Formula; Space group; Case; Functional; Volume [Å³ per atom]; observed
2H-gallium arsenide; -; (10-10) biaxial strain, ε = -1%; GFN1-xTB (tight binding); 23.7; unstrained GaAs (F-43m): volume = 22.59 Å³/atom (diffraction)
T′-phase praseodymium cuprate; -; (001) biaxial strain, ε = -0.5%; MACE-MPA-0 (machine-learned potential); 14.2; unstrained Pr2CuO4 (I4/mmm): volume = 13.69 Å³/atom (diffraction)
BaCaNb2O6; P4/mmm, #123; -; CHGNet 0.3.0 (machine-learned potential); 13.9; -
Co2PtNi; Cmmm, #65; -; DFT (PBEsol); 11.8; -
lead telluride; P63/mmc, #194; -; PET-MAD-S 1.6 (machine-learned potential); 35.5; PbTe (Fm-3m): volume = 33.61 Å³/atom (298 K, diffraction)
MnNiCl2I2; Cm, #8; ε_[001] = +0.8%, uniaxial; rev-vdW-DF2; 25.8; -
InGaO3; R-3, #148; (0001) biaxial strain, ε = -0.5%; DFT (r2SCAN); 11.1; unstrained InGaO3 (P63/mmc): volume = 11.42 Å³/atom (diffraction)
Na2Hf3Cl8; R3m, #160; (11-20) biaxial strain, ε = +4.5%; DFT (PBEsol); 23.9; -
ScGaGe; P63/mmc, #194; -; DFT (r2SCAN); 17.8; -
BaPbZr2O6; Pmm2, #25; ε_[001] = -0.5%, uniaxial; DFT (PBEsol); 14.4; -
Hf2Ti3N5; C2/m, #12; -; DFT (r2SCAN); 10.4; -
Sc2MgSnO6; P-6m2; -; DFT (PBE); 12.4; -